TaNb3As2P2 (Cm) by DFT-PBE (remark: without LO-TO splitting) => maximum zone-center phonon frequency (no LO-TO splitting) 378 cm⁻¹
Ba3SnTi2O9 (P4/mmm), +0.5% biaxial strain in the (100) plane by DFT-PBE => cell length c 12.25 Å, calculated density 6.270 g/cm^3, ⟨dNN⟩ 2.182 Å, shortest Sn–neighbor distance in the first coordination shell 2.032 Å, longest Sn bond length in the first coordination shell 2.146 Å, strain along the (100) plane normal -0.345 %
Ta3NbO10 (tantalum niobium oxide) (Pmm2) by HSE06@PBE => calculated electronic band gap 3.65 eV
YGaO3 (P63/mmc), at 3 GPa by HSE06@PBE => calculated minimum vertical band gap 4.718 eV
Sn2NbTiO6 (tin niobium titanium oxide) (I4mm), ε_biax = -1.5% in the (001) plane by DFT-PBEsol => strain along the (001) plane normal 3.034 %
TaS2 (tantalum sulfide), 2D sheet, biaxial in-plane strain ε = +2% by DFT-PBEsol => ⟨dNN⟩ 2.478 Å, out-of-plane distance between the outermost atoms 3.079 Å, shortest S–neighbor distance in the first coordination shell 2.478 Å, longest S bond length in the first coordination shell 2.478 Å
TiC2O6 (C2) by DFT-PBEsol => mean bond length between the C site and its 4 nearest neighbours 1.394 Å
Ga2Al2SnO8 (gallium aluminum tin oxide) (C2/m) by vdW-DF2 => reciprocal of the direction-averaged inverse hole effective mass 3.056 m_0
Sr2ZrSnO6 (strontium zirconium tin oxide) (P4/mmm) by SevenNet-l3i5 (machine-learned potential) => Hill shear modulus 86.01 GPa, modulus of elasticity (Hill average) 216.7 GPa, C11 262.3 GPa, C12 117.2 GPa, C13 75.58 GPa, C33 291.6 GPa
Al2TeSe (P-6m2) by DFT-HSE06 => calculated minimum vertical band gap 1.937 eV
W3VS4Te4 (P3m1) by PBE+D3(BJ) => magnetization M 0.06 Bohr magnetons per atom
ScYO3 (scandium yttrium oxide) (P3m1) by DFT-PBEsol => heat of formation -3.58 eV/atom
HfZrSnS6 (hafnium zirconium tin sulfide) (P3m1) by DFT-PBE => reciprocal of the direction-averaged inverse hole effective mass 0.699 m_0
Nb2W3C2N3 (Pm), ε_biax = +3% in the (010) plane by PET-OMat-S (machine-learned potential) => E(ε) − E(0) 44.10 meV/atom, average in-plane normal stress (+ tensile, − compressive) 20.61 GPa
CoF2 (cobalt fluoride) (P4_2/mnm) by DFT (LDA) => largest single-site spin moment (m_max) 2.643 μ_B [experiment: ordered moment 2.57 μB (rutile, powder, for Co, neutron diffraction)]
HfTaSe4 (hafnium tantalum selenide), 2D sheet, biaxial in-plane strain ε = +1.5% by DFT-PBE => D(E) averaged from about 0.2 eV below to about 0.2 eV above EF 0.399 states/eV per atom, E(ε) − E(0) 4.760 meV/atom, mean in-plane stress (σxx + σyy)/2 (negative in compression) 1.262 N/m